Task: estimate the PBEsol+DMFT result for orthorhombic RhAsS (010) (Pca2₁, #29) (5.8 Å thick film).
Answer: largest lasting moment of a d shell in the paramagnet 0.000 μB and largest instantaneous moment of a d shell 1.187 μB

Task: estimate the optB88-vdW result for niobium-site tungsten (W_Nb) in cubic NbNi₅ (F4̄3m, #216) (on 1 of 4 sublattice sites).
Answer: density of states within about 0.4 eV of the Fermi level 0.864 states/eV per atom

Q: What does r2SCAN give for rhombohedral Zr₂TaMoC₄ (112̄0) (R3m, #160) (4.8 Å thick film)?
A: The work function is 3.60 eV.

Q: What does r2SCAN give for a neutral gallium-on-aluminum antisite (Ga_Al) (next to 1 N) in monoclinic Ga₃Al₃NAs₅ (Pm, #6) (supercell size: 24 atoms, reference: pure elements)?
A: The formation energy is 0.70 eV.

As measured, K2LiGaAs2 (Cmce) has a volume of 24.63 Å³/atom (diffraction).
Task: estimate the HSE06 result for orthorhombic K₂LiGaAs₂ (Cmce, #64).
Answer: volume 24.9 Å³ per atom

In the lab, undoped SrTiO3 (cubic perovskite, Pm-3m) shows a band gap of 3.25 eV.
Task: estimate the GW (G₀W₀@PBE) result for strontium-site calcium (Ca_Sr) in cubic strontium titanate (Pm3̄m, #221) (on 1 of 8 sublattice sites) (remark: doubtful: the cell's symmetry or starting geometry may have kept it from a lower structure).
Answer: calculated widest gap near the Fermi level 2.864 eV and calculated gap between filled and empty levels 2.864 eV

Task: estimate the HSE06+D3(BJ) result for tellurium-site antimony (Sb_Te) in monoclinic W₂Se₃Te (P2/m, #10) (on 1 of 4 sublattice sites).
Answer: calculated widest gap near the Fermi level 1.129 eV and calculated gap between filled and empty levels 0.000 eV

Q: What does r2SCAN give for a (100) film of Ni2Si (about 8 Å thick)?
A: The density of states within about 0.2 eV of the Fermi level is 0.342 states/eV per atom.

Q: What does r2SCAN give for Na2LiWO3F3 (R3) (remark: doubtful: the cell and its end members may not have kept one structure)?
A: The energy of mixing from Na3WO3F3 and Li3WO3F3 in the R3 structure is 8.832 meV/atom.

Task: estimate the r2SCAN+rVV10+SOC result for lithium-site gold (Au_Li) in cubic Li₃BaNb₄O₁₂ (Im3̄, #204) (on 1 of 6 sublattice sites).
Answer: density of states within about 0.4 eV of the Fermi level 0.145 states/eV per atom

Q: What does HSE06 give for a neutral vacancy on the calcium sublattice (V_Ca) in tetragonal Ca₂MgAu (P4/mmm, #123) (32 atoms/cell)?
A: The density of states within about 0.4 eV of the Fermi level is 0.596 states/eV per atom.

Task: estimate the MVS result for a neutral vacancy on the tantalum sublattice (V_Ta) (next to 10 Co, 3 Ni and 3 Ta) in trigonal Ta₂MoCo₈Ni (P3m1, #156) (36 atoms/cell).
Answer: density of states within about 0.4 eV of the Fermi level 1.113 states/eV per atom, spin polarisation near the Fermi level -42.61 %, net spin moment of the cell 43.64 μB and largest spin moment on one atom 2.148 μB

Task: estimate the r2SCAN+rVV10 result for rhombohedral Mn₂Fe₄Co (112̄0) (R3m, #160) (6.1 Å thick film).
Answer: density of states within about 0.2 eV of the Fermi level 0.637 states/eV per atom, spin polarisation near the Fermi level -54.87 % and largest spin moment on one atom 4.171 μB

Task: estimate the r2SCAN result for strontium-site potassium (K_Sr) (10-fold site) in orthorhombic SRO (C222₁, #20) (on 1 of 8 sublattice sites).
Answer: density of states within about 0.4 eV of the Fermi level 0.566 states/eV per atom

Task: estimate the r2SCAN result for a neutral vacancy on the zirconium sublattice (V_Zr) in tetragonal MgZr₂Pd₉ (P4/mmm, #123) (24 atoms/cell).
Answer: density of states within about 0.4 eV of the Fermi level 0.743 states/eV per atom

Q: What does PBEsol give for Cu4ZnCdPb2Te8 (Amm2)?
A: The density is 6.548 g/cm³, the mean distance to the nearest neighbour is 2.620 Å, the lattice constant a is 8.747 Å, the lattice constant b is 8.750 Å, the lattice constant c is 12.37 Å and the mean distance from Cd to its 4 nearest neighbours is 2.799 Å.